Computed values

gallium monoarsenide (GaAs), (110) face, 6.0 Å thick film; PBEsol; ionization energy 5.03 eV; vs measured: ionisation energy = 5.47 eV ((110) face)
Br₃F₃Sc₂, substitutional Se impurity at the Br site (Se_Br) in a sheet, site fraction 1/12; r²SCAN+rVV10 (remark: doubtful); ionization energy 6.09 eV
(001) monoclinic zirconium oxide surface (P2₁/c, No. 14), 5.2 Å thick film; LDA; ionization energy 7.49 eV
(010) GeN₄Si₂ surface (P2₁/m, No. 11), 7.4 Å thick film; HSE06@PBE; ionization energy 6.73 eV